Calculated properties

Formula  Space group  Case  expt.  Theory  Remark  Result
NiTi2O5  Cmcm  -  -  GAM  -  maximum local spin moment 1.517 μ_B
Hf2Zr2S5Te3  P1  neutral point defect Te_S (site 4 of 5), supercell size: 24 atoms  -  r²SCAN+D3(BJ)  -  DOS near E_F (about ±0.4 eV) 0.159 states/eV per atom
InGa3P3Sb  Pm  -  -  DFT (PBEsol)  -  volume 23 Å³/atom
B2 NiMn  -  point defect Hf_Ni, 1/16 substitution  -  r2SCAN meta-GGA  -  DOS near E_F (about ±0.4 eV) 0.477 states/eV per atom; spin polarization near the Fermi level -30.31 %; cell spin magnetic moment 72.58 μ_B; maximum local spin moment 3.840 μ_B
MgTb  Pm-3m  -  ordered moment 7.34 μB (for Tb, 4.2 K, neutron diffraction)  r2SCAN meta-GGA  doubtful: the cells may be in different spin or electronic states, so their differences needn't come from the stated change  DOS near E_F (about ±0.4 eV) 2.517 states/eV per atom; spin polarization near the Fermi level -66.40 %; maximum local spin moment 6.225 μ_B
Ni5Ge  Cmmm  (010) surface, 10.4 Å film  -  DFT (PBEsol)  -  surface energy γ 2.7 J/m^2
HfTi2VSe8  P2/m  two-dimensional structure, N = 2 layers  -  r²SCAN+D3(BJ)  -  mean nearest-neighbour distance 2.546 Å; geometric thickness (center to center of the outermost atoms) 9.247 Å; average spacing between adjacent layers 6.127 Å
Mg2C  Fm-3m  -  -  HSE06 hybrid DFT  -  calculated electronic band gap 1.4 eV